Calculated properties

- vacancy-ordered double perovskite Cl6Cs2Pb (Fm-3m): GW (G0W0@PBE) calculated smallest valence-to-conduction band gap at the same k-point 3.079 eV
- wurtzite InP: HSE06 calculated smallest valence-to-conduction band gap at the same k-point 1.563 eV; vs measured: InP (P63mc): band gap = 1.42 eV (nanostructure, 300 K, photoluminescence)
- Ca2ZnN2 (I4/mmm), at 4 GPa: GW (G0W0@PBE) calculated smallest valence-to-conduction band gap at the same k-point 2.024 eV; vs measured: Ca2ZnN2 (crystalline Ca2ZnN2, I4/mmm) at ambient pressure: smallest direct gap = 1.9 eV (powder)
- antifluorite Rb2S, +1.6% biaxial strain in the (001) plane: GW (G0W0@PBE) calculated smallest valence-to-conduction band gap at the same k-point 3.963 eV